Simulation summary

- InGaAs2 (space group Cm): PET-MAD-S 1.6 (machine-learned potential) average volume per atom 26 Å3/atom
- In2AlAs3 (space group P3m1): PET-MAD-S 1.6+D3(BJ) (machine-learned potential) average volume per atom 26 Å3/atom
- Pb2AlBiO6 (space group Fm-3m), at 6 GPa: PET-MAD-S 1.6 (machine-learned potential) average volume per atom 12 Å3/atom
- MnVP2 (space group Pmn21), -1% uniaxial strain along [100]: DFT (PBEsol) average volume per atom 12 Å3/atom
- InGaPAs (space group Cm): DFT (PBEsol) average volume per atom 24 Å3/atom
- titanium(IV) fluoride (space group I4/mmm): PET-OMat-S+D3(BJ) (machine-learned potential) average volume per atom 13 Å3/atom
- dimercury dichloride (space group I4/mmm), (100)-plane biaxial strain: +1%: DFT-LDA average volume per atom 25 Å3/atom; vs lab value: unstrained HgCl (I4/mmm): volume 27.35 Å³/atom (diffraction)
- GaAl2 (space group C2/c): PET-OMAD-S (machine-learned potential) average volume per atom 16 Å3/atom